DFT results

NiPtMn2 (Cmmm) | r2SCAN | DOS within ~0.4 eV of EF 0.318 states/eV per atom | DOS spin polarization near EF -10.06 % | maximum site-projected spin moment 3.882 μ_B
InScN2(001) slab (I41/amd), 6.8 Å slab | WC (remark: doubtful: it includes the strain energy of another functional's geometry) | surface energy σ 1.09 J m-2
SnTiS2Se2 (C2/m) | PBE+D3(BJ) | avg. interlayer spacing 5.745 Å
GaInN2 (P3m1), substitutional zinc impurity at the indium site, 1/9 substitution | LAK | calculated maximum gap around the Fermi energy 0.918 eV | calculated E_LUMO − E_HOMO 0.000 eV [experiment: In0.5Ga0.5N (alloy, wurtzite, P63mc): band gap = 1.75 eV (film, 295 K, optical absorption)]
VSi5C6 (P-4m2), substitutional antimony impurity at the silicon site (site 3 of 3), Sb doping level: 20% | LDA | DOS within ~0.4 eV of EF 0.331 states/eV per atom
In5P3Sb2 (Cm) | PET-MAD-S 1.6 (machine-learned potential) | heat of formation -0.28 eV per atom
In2Sc2YN5(010) slab (Immm), 7.0 Å slab | PBEsol | electron affinity χ 3.22 eV
NiPdGe2(010) slab (Pmc21), 18.0 Å slab | PBEsol | surface energy σ 1.67 J m-2